According to r2SCAN, hexagonal NiSb (uniaxial strain ε = -1% along [0001]) has a DOS within ~0.2 eV of E_F of 0.465 states/eV per atom, a mean magnitude of the group velocity on the Fermi surface of 6.457 10⁵ m/s, an E(ε) − E(0) of 0.977 meV atom⁻¹ and an applied uniaxial stress (σ > 0 for tension) of -1.496 GPa.

According to Stillinger-Weber (force field), ordered CdS0.6Se0.4 (R3m, No. 160) (pressure: 4 GPa) has a mean atomic volume of 24 Å³/atom.

According to LDA, Ga3Al3AsP5 (P1, No. 1) has a computed band gap of 1.4 eV.

According to LDA, Al4PAsSb2 (Ama2, No. 40) has a crystallographic density D_x of 3.830 g/cc, a mean NN distance of 2.445 Å, a lattice parameter a of 8.261 Å, a lattice constant b of 8.264 Å, a c-axis length of 11.62 Å and an average Al-site bond length (4 nearest neighbors) of 2.530 Å.

At the PBEsol level, Ag4Cu5Sn2Sb (Cm, No. 8) shows a DOS within ~0.4 eV of E_F of 0.288 states/eV per atom.

According to PBEsol, Ag2MnSi (Fm-3m, No. 225) has a mean atomic volume of 15 Å³/atom.

According to r2SCAN, TiWO5 (I4mm, No. 107) has an effective mass of electrons of 0.41 m_e.

At the GW (G0W0@PBE) level, wurtzite AlSb (ε_biax = +2% in the (10-10) plane) (remark: doubtful: the k-points may have missed a band edge, or a crossing of bands) shows a computed band gap of 1.4 eV. As measured, unstrained AlSb (F-43m) has a band gap of 1.63 eV (300 K, bulk).

At the r2SCAN level, EuBaHfTiO6 (F-43m, No. 216) shows a net magnetization of 0.7 μB/atom.

At the PBEsol level, NaTl-type LiAl shows a DOS within ~0.2 eV of E_F of 0.194 states/eV per atom and a mean magnitude of the group velocity on the Fermi surface of 5.353 10⁵ m/s.

At the PBE level, AgAuS (Cmcm, No. 63) (ε_biax = +1.5% in the (001) plane) shows a computed minimum direct band gap of 0.428 eV.

At the PET-OMAD-S (machine-learned potential) level, Rb3TiF7 (P4/mbm) (-0.5% uniaxial strain along [100]) shows a mean atomic volume of 18 Å³/atom. Experiment gives unstrained Rb3TiF7 (P4/mbm) a volume of 18.28 Å³/atom (diffraction).

According to PBE, ordered Sn0.5Si0.5C (R3m, No. 160) has a formation energy per atom of 0.4 eV per atom.

At the PBEsol level, InAlHf2O6 (P4/mmm, No. 123) shows a formation energy per atom of -2.3 eV per atom.

According to HSE06@PBE, YNbO4 (P21/c) (-1.5% biaxial strain in the (100) plane) has a computed band gap of 4.2 eV. As measured, unstrained YNbO4 (monoclinic fergusonite, C2/c) has a band gap of 4.55 eV (powder, UV-vis diffuse reflectance).

According to PBE, ordered Hf0.5Ti0.5Ge (Pmma, No. 51) (ε_biax = -1.5% in the (001) plane) has a DOS within ~0.2 eV of E_F of 0.482 states/eV per atom, an E(ε) − E(0) of 7.215 meV atom⁻¹ and a mean in-plane stress (negative in compression) of -4.335 GPa.